Crystal  Symmetry  System  expt.  Theory  Remark  Result
monoclinic Ag₃AlGa₂O₆  C2/m  uniaxial [001] strain of +2%  -  DFT-PBEsol  doubtful  one-third of the trace of the high-frequency dielectric tensor 6.245; directionally averaged long-wavelength refractive index 2.499
rhombohedral SbAsN₆  R3  [112̄0] axis strained by +1.5%, remaining dimensions unchanged  -  EV93  doubtful  one-third of the trace of the high-frequency dielectric tensor 9.351; directionally averaged long-wavelength refractive index 3.058
B3 BeSe  -  20 GPa  BeSe (F-43m) at ambient pressure: electronic permittivity = 6.1  DFT-PBEsol  -  one-third of the trace of the high-frequency dielectric tensor 6.443; directionally averaged long-wavelength refractive index 2.538; birefringence (n_e − n_o) 0.000
rhombohedral ordered Hg₀.₂₅Zn₀.₇₅S  R3m  -  -  DFT-PBEsol  doubtful  one-third of the trace of the high-frequency dielectric tensor 7.133; directionally averaged long-wavelength refractive index 2.671
Ga2Te5  I4/m  +2.4% shear strain between [001] and [110]  -  DFT-PBEsol  doubtful  one-third of the trace of the high-frequency dielectric tensor 17.19; directionally averaged long-wavelength refractive index 4.146
Sr2Al2Si2PN5  P1  -  -  DFT-PBEsol  -  one-third of the trace of the high-frequency dielectric tensor 5.910; directionally averaged long-wavelength refractive index 2.431
ScIn2Ga2N5  Imm2  -  -  DFT-PBEsol  doubtful  one-third of the trace of the high-frequency dielectric tensor 7.351; κ_l,avg (300 K) 45.16 W/(m·K); isotropic average of the lattice thermal conductivity tensor at room temperature in the absence of isotopic disorder 46.61 W/(m·K); directionally averaged long-wavelength refractive index 2.711
tetragonal ordered KBaAs₀.₅P₀.₅  P4̄m2  -  -  r2SCAN+D3(BJ)  -  one-third of the trace of the high-frequency dielectric tensor 5.515; directionally averaged long-wavelength refractive index 2.348
monoclinic Y₂SiGeO₇  P2₁/m  -  -  r2SCAN+D3(BJ)-ATM  -  one-third of the trace of the high-frequency dielectric tensor 3.245; directionally averaged long-wavelength refractive index 1.801
orthorhombic InPS₃  Immm  -  -  DFT-r2SCAN  -  one-third of the trace of the high-frequency dielectric tensor 6.167; directionally averaged long-wavelength refractive index 2.483
triclinic ordered Ba₂GeSe₀.₅S₃.₅  P1  -  -  DFT-PBEsol  -  one-third of the trace of the high-frequency dielectric tensor 5.502; directionally averaged long-wavelength refractive index 2.346
MgZn3S3Se  Amm2  -  -  AK13  -  one-third of the trace of the high-frequency dielectric tensor 4.547; directionally averaged long-wavelength refractive index 2.132